Simulation summary

r2SCAN predicts that V2CP MAX phase (P63/mmc) (no spin) has a formation energy of -0.78 eV per atom.
HSE06 gives Na3LuI6 (C2) a calculated band gap of 4.54 eV.
PBE gives CsCrF<sub>4</sub> (P-62m) a largest atomic moment of 2.31 μB, a magnetisation of 0.00 T and a lead of parallel spins over the best other order of -29 meV per magnetic atom.
HSE06 predicts that Na<sub>2</sub>PtS<sub>3</sub> (C2/m) has a volume of 19.1 Å³ per atom.
r2SCAN predicts that LiMn2S4 (Fd-3m) (remark: the magnetic order is undecided) has a magnetic moment of 0.00 μB per atom.
PBE predicts that NaCu<sub>2</sub>TaSe<sub>4</sub> (Ama2) (no spin) has a calculated least direct gap of 1.59 eV.
r2SCAN predicts that Cu<sub>2</sub>TcO<sub>4</sub>Cl<sub>3</sub> (P2<sub>1</sub>) has a formation energy of -1.03 eV per atom.
r2SCAN predicts that Li8UP (Cmcm) has a density of 2.52 g/cm³, an energy above competing phases of 119 meV/atom, a cohesive energy of 2.35 eV/atom and a states at Fermi level of 0.52 per eV per atom.
PBE predicts that delafossite silver aluminum oxide (R-3m) has a volume of 11.4 Å³ per atom. When AgAlO2 (P63/mmc) is measured, the volume is 11.09 Å³/atom (diffraction).
HSE06 predicts that NaCuCl<sub>2</sub> (R-3m) has a calculated band gap of 4.54 eV.
r2SCAN+rVV10 predicts that Tl<sub>5</sub>Br<sub>13</sub> (F23) has a density of 4.86 g/cm³, an energy above competing phases of 156 meV/atom and a cohesive energy of 2.19 eV/atom.
r2SCAN gives Sr<sub>3</sub>(CN<sub>2</sub>)NCl (P3m1) a formation energy of -1.26 eV per atom.
r2SCAN+U predicts that BaMnFe3O7 (P3) has a density of 4.91 g/cm³ and an energy above competing phases of 22 meV/atom.
HSE06+D3 gives Bi<sub>2</sub>O<sub>2</sub>Se (bismuth oxyselenide) (C2/m) a formation energy of -0.88 eV per atom. Experiment gives Bi2O2Se (I4/mmm) a formation enthalpy of -438 kJ/mol (give or take 0.035, at 298 K, from decomposition pressures).
r2SCAN+U predicts that Na<sub>3</sub>AgFe<sub>2</sub>O<sub>6</sub> (P-3m1) has a calculated least direct gap of 0.97 eV.
r2SCAN+U predicts that LiNiPO<sub>4</sub> (lithium nickel phosphate) (Imma) has a formation energy of -2.21 eV per atom.